## HgLa2O2PdSb2 (space group No. 115)
DFT (r2SCAN) results
volume: 22 Å³/atom

## MgSr4Zn3 (space group No. 65)
PET-OMAD-S (machine-learned potential) results
volume: 29 Å³/atom

## HfO3Sr (space group No. 63)
DFT (PBEsol) results
theoretical band gap: 4.0 eV
measured: HfO3Sr (cubic perovskite, Pm-3m): band gap 6.1 eV

## Ge2LaMo2O16Y3 (space group No. 5), +3% biaxial strain parallel to (010)
hybrid DFT (HSE06) results
theoretical smallest direct gap: 3.711 eV

## Al2Ba2InS8V (space group No. 111), cell parameters taken from Sr2VInAl2S8
DFT (r2SCAN) results
elastic constant C44: 12.37 GPa
largest spin moment on one atom: 1.774 μB
Poisson's ratio (Hill average): 0.325
longitudinal speed of sound in a polycrystal: 4.565 km/s
transverse speed of sound in a polycrystal: 2.323 km/s
elastic Debye temperature: 265.5 K

## C4H5BrClN3 (space group P-1)
r2SCAN+D3(BJ) results
volume: 12 Å³/atom
measured: volume 11.97 Å³/atom (158 K, diffraction)

## In2Al6Sb5As3 (space group P3m1), -1% biaxial strain in the (0001) plane
PET-OMAD-S (machine-learned potential) results
energy relative to the unstrained cell: 1.948 meV/atom
mean in-plane stress, positive in tension: -1.127 GPa

## orthorhombic AgCNS, uniaxial strain ε = +2% along [001]
DD-RSH-CAM results
theoretical smallest direct gap: 4.779 eV